Calculated properties

compound  space group  theory  calculated band gap [eV]  lab value
KBiS2  C2/c  G0W0 with spin-orbit coupling  2.15  KBiS2 (R-3m): band gap 1.55 eV (powder, diffuse reflectance)
KBi(IO3)4  Cc  hybrid DFT (HSE06)  4.44  -
Mg3Pd3GeSb2  P3m1  DFT (r2SCAN)  0.00  -
Cd5(BO3)3Cl  Cm  hybrid DFT (HSE06)  3.52  -